Simulation summary

- A15 V$_3$Ir: revPBE longitudinal wave velocity v$_l$ 6.15 km/s, transverse sound speed c$_T$ 3.42 km/s, Debye temperature 471 K [experiment: Debye temperature 460 K (A15)]
- In (I4/mmm): r2SCAN, Reuss's bound at 300 K K$_0$ 36 GPa [experiment: bulk modulus 41.1 GPa (fct)]
- BaCuB$_2$O$_5$ (C2): r2SCAN+U enthalpy of formation -2.49 eV per atom
- orthorhombic ZnGeN$_2$ (Pna2$_1$): revPBE enthalpy of formation -0.04 eV per atom
- alpha-CdSO4: HSEsol enthalpy of formation -1.52 eV per atom [experiment: formation enthalpy -222.22 kcal/mol (291 K)]
- spinel MnV$_2$O$_4$: MS2 unit-cell edge length a 8.482 Å [experiment: a = 8.522 Å (cubic spinel, 298 K)]
- Rb(H2SeO3)(HSeO3) (P212121): HSEsol calculated band gap 5.67 eV [experiment: optical gap 4.84 eV (single crystal, 293 K, optical absorption edge)]
- LaNiO$_2$ (P4/mmm): revPBE+D3 elastic stiffness c33 243 GPa, elastic stiffness c44 45.2 GPa, elastic stiffness c66 78.0 GPa
- LuNi$_2$B$_2$C (I4/mmm): BEEF-vdW longitudinal wave velocity v$_l$ 5.74 km/s, transverse sound speed c$_T$ 2.92 km/s, Debye temperature 436 K [experiment: Debye temperature 360 K (calorimetric, specific heat)]
- half-Heusler DyNiSb, geometry optimized with r2SCAN: r2SCAN with independent particles and HSE06's gap, where absorption reaches 1 per μm (remark: by direct transitions alone, 1.09 eV above the indirect gap; 4f levels left out) calculated optical energy gap 1.54 eV [experiment: band gap 0.13 eV (quoted experiment)]
- Sm$_2$Mn$_3$Sb$_4$S$_{12}$ (C2/m): DFT (r2SCAN) cell volume per atom 22.1 Å³ per atom [experiment: volume 22.05 Å³/atom (293 K, diffraction)]
- RuIn$_3$ (P4$_2$/mnm): HSEsol calculated E$_g$ (direct) 1.07 eV
- TlGaTe$_2$ (I4/mcm): optB86b-vdW enthalpy of formation -0.35 eV per atom
- cubic BaF$_2$: PET-OMATPES (a learned potential that was trained on r2SCAN), at its own relaxed structure and not DFT's enthalpy of formation -4.23 eV per atom [experiment: formation enthalpy -1200 kJ/mol (298 K)]
- β-SrCN$_2$: DFT-PBE enthalpy of formation -0.85 eV per atom [experiment: SrCN2 (phase not stated): formation enthalpy -72.5 kcal/mol (298 K)]
- Ti$_2$AlC MAX phase: DFT (r2SCAN) longitudinal wave velocity v$_l$ 8.80 km/s, Debye temperature 755 K [experiment: longitudinal speed of sound 8.59 km/s (polycrystal, resonant ultrasound spectroscopy), Debye temperature 619 K (polycrystal, calorimetric, low-temperature heat capacity)]
- L21 Ni$_2$HfAl: HSE06+D3 unit-cell edge length a 5.969 Å [experiment: a = 6.08 Å]
- RbCuZrSe$_3$ (Cmcm), based on the r²SCAN-rVV10 crystal structure: CAM-B3LYP calculated E$_g$ (direct) 3.52 eV [experiment: band gap 0.95 eV (diffuse reflectance)]
- Rh$_2$FeSn (I4/mmm): DFT-PBE c lattice constant 7.085 Å [experiment: a = 4.15, c = 6.912 Å (tetragonally distorted Heusler, 293 K)]
- defect chalcopyrite ZnGa$_2$Se$_4$: PBE0 calculated band gap 3.13 eV [experiment: band gap 2.2 eV (defect chalcopyrite, 298 K, approximate)]
- LaFe4Sb12 (Im-3): revPBE+D3 longitudinal wave velocity v$_l$ 4.77 km/s, transverse sound speed c$_T$ 2.80 km/s, Debye temperature 329 K [experiment: longitudinal speed of sound 4.6 km/s (skutterudite, 298 K, 99% dense), transverse speed of sound 2.71 km/s (skutterudite, 298 K, 99% dense), Debye temperature 314 K (polycrystal, calorimetric, relaxation calorimetry)]
- HfMo2 (Fd-3m): HSEsol unit-cell edge length a 7.476 Å [experiment: a = 7.577 Å (diffraction)]
- fluorite-type YH$_2$: DFT (r2SCAN) enthalpy of formation -0.80 eV per atom [experiment: formation enthalpy -228 kJ/mol]
- L12 FePd$_3$: HSE06+D3 cell volume per atom 13.8 Å³ per atom